Computed values

According to DFT-r2SCAN, tetragonal cesium lanthanum tantalum oxide (CsLaTa2O7) (P4/mmm, #123) has a volume of 15.8 Å^3/atom. According to DFT-r2SCAN, cubic titanium niobium nitride (Ti3NbN4) (Pm-3m, #221) has a heat of formation of -1.74 eV/atom. At the DFT-r2SCAN level, orthorhombic ZnAl4P2Se4 (C222, #21) shows a bulk elastic modulus of 57 GPa. At the DFT-r2SCAN level, orthorhombic hafnium gallium silicide (Hf3GaSi2) (Cmcm, #63) shows a mass per unit volume of 10.53 g/cm^3, an energy relative to the most stable decomposition products of -2 meV atom⁻¹, a cohesive energy of 6.00 eV/atom and a density of states at the Fermi level of 0.40 per eV per atom. According to DFT-PBEsol, tetragonal AgAuPbSn4Bi (I-4, #82) has a calculated electronic band gap of 0.00 eV. According to DFT-r2SCAN, monoclinic ytterbium tantalum carbide (Yb4Ta6C9) (P2/m, #10) has a heat of formation of -0.52 eV/atom. According to DFT-r2SCAN, copper metaborate CuB2O4 (remark: the magnetic order is undecided) has a maximum on-site magnetic moment of 0.70 μB, a saturation magnetic polarisation J_s of 0.13 T and a min(E_non-FM) − E_FM of -4 meV per magnetic atom. According to r²SCAN+rVV10, the (130) surface of LiLa4Te5 (I4) has a surface energy of 0.54 J m-2. At the DFT-r2SCAN level, rhombohedral nickel gallium oxide (Ni7GaO12) (R3, #146) shows a volume of 9.0 Å^3/atom. At the DFT-r2SCAN level, rhombohedral Ce2OsIr3 intermetallic (R-3m, #166) (remark: the magnetic order is undecided) shows a maximum on-site magnetic moment of 0.37 μB, a saturation magnetic polarisation J_s of 0.13 T, a modulus of the electron spin polarization P(E_F) of 23 % and a min(E_non-FM) − E_FM of 3.1 meV per magnetic atom. According to DFT-r2SCAN, tetragonal scandium thorium nitride (Sc8ThN9) (I4/mmm, #139) has a γ (most stable face and termination) of 0.72 J m-2 and a work function Φ for the most stable facet and termination of 1.33 eV. At the r²SCAN+rVV10 level, neutral Va_Ag in orthorhombic barium silver scandium telluride (BaAgScTe3) (Cmcm, #63) (Ag-rich) shows an energy of formation of 0.24 eV. According to DFT-HSE06, cubic Sr3Lu2Si3O12 (Ia-3d, #230) has a calculated electronic band gap of 5.27 eV. According to r²SCAN+rVV10, the (10-12) surface plane of hexagonal yttrium germanide (Y5Ge3) (P6_3/mcm, #193) has a WF of 3.48 eV. According to DFT-HSE06, monoclinic lithium scandium hafnium nitride (Li2ScHfN3) (P2/m, #10) has a calculated direct band gap of 1.96 eV and a bandgap calculated with spin–orbit coupling (SOC) of 1.92 eV. According to rev-vdW-DF2, orthorhombic Cs3Li2CuSeS2 (Pmma, #51) has a heat of formation of -1.09 eV/atom. According to HSE06+D3, hexagonal calcium telluride (P6_3/mmc, #194) has a calculated direct band gap of 3.25 eV, a bandgap calculated with spin–orbit coupling (SOC) of 2.57 eV, a mass per unit volume of 3.69 g/cm^3 and an energy relative to the most stable decomposition products of 241 meV atom⁻¹. In the lab, CaTe (B1, Fm-3m) shows a density of 4.33 g/cm³. In the lab, CaTe (Fm-3m) shows an optical gap of 4.1 eV. At the r²SCAN+rVV10 level, rhombohedral palladium molybdenum sulfide (PdMo13S26) (R3, #146) shows a magnetization M of 0.00 μ_B/atom. According to r²SCAN+rVV10, trigonal In2SbSe2 (P-3m1, #164) has a magnetization M of 0.00 μ_B/atom. At the DFT-r2SCAN level, cubic SrTi2Al20 intermetallic (Fd-3m, #227) shows a mass per unit volume of 3.04 g/cm^3, an energy relative to the most stable decomposition products of 16 meV atom⁻¹, a cohesive energy of 3.80 eV/atom and a density of states at the Fermi level of 0.30 per eV per atom. At the derived from r²SCAN, and from the RPA on the lowest face (on RPBE's orbitals, with r²SCAN's relaxation) level, Cr3Si4 (I4/mmm) shows a shear modulus–atomic spacing product normalised to the RPA surface energy γ_RPA of 19.4. According to r²SCAN+U, tetragonal Ca3Co(SeO3)4 (I4_1/a, #88) has a heat of formation of -1.88 eV/atom. At the r²SCAN+U level, triclinic W4O5(PO4)4 (P1, #1) shows a maximum on-site magnetic moment of 0.49 μB, a saturation magnetic polarisation J_s of 0.06 T and a min(E_non-FM) − E_FM of 1 meV per magnetic atom. At the r²SCAN+rVV10 level, the (010) surface of Cd5(SH)S4Br (Pmn21) shows an ionisation energy I at the semilocal level of 7.61 eV and a semilocal EA of 5.85 eV. According to r²SCAN+rVV10, tetragonal magnesium zinc telluride (MgZnTe2) (P-4m2, #115) has a shear modulus of elasticity of 17 GPa and a Young's modulus of 46 GPa. At the DFT-r2SCAN level, monoclinic AcZrO2N (Pc, #7) shows a volume of 14.8 Å^3/atom. According to r²SCAN with independent particles and HSE06's gap, at 589 nm, orthorhombic Ca2BN2H (Pnma, #62) (gap: HSE06, wavelength: 589, thickness: 500) has a real part of the refractive index at 589 nm (provided the direct gap exceeds the photon energy) of 1.99 and a double refraction at 589 nm (if that is longer than the direct-gap wavelength) of 0.213. At the r²SCAN+rVV10 level, the (100) surface of Ac2O3 (P21/m) shows a surface energy of 0.99 J m-2. According to DFT-r2SCAN, Ca15Ti15Tc2O48 (P1) has a maximum on-site magnetic moment of 2.26 μB. According to DFT-r2SCAN, a (001)-oriented monoclinic Pd6AsS surface (P2_1/c, #14) (remark: on (001), with the saddle 0.02 eV below the gas) has an energy barrier for dissociating gaseous H2 on the surface (r²SCAN) of 0 eV. At the DFT-r2SCAN level, the (109) surface of Zr6Pd2Au (I4/mmm) shows a surface energy of 1.59 J m-2. At the DFT-HSE06 level, orthorhombic strontium bismuth oxide (Sr2Bi2O7) (Imma, #74) shows a calculated electronic band gap of 1.72 eV.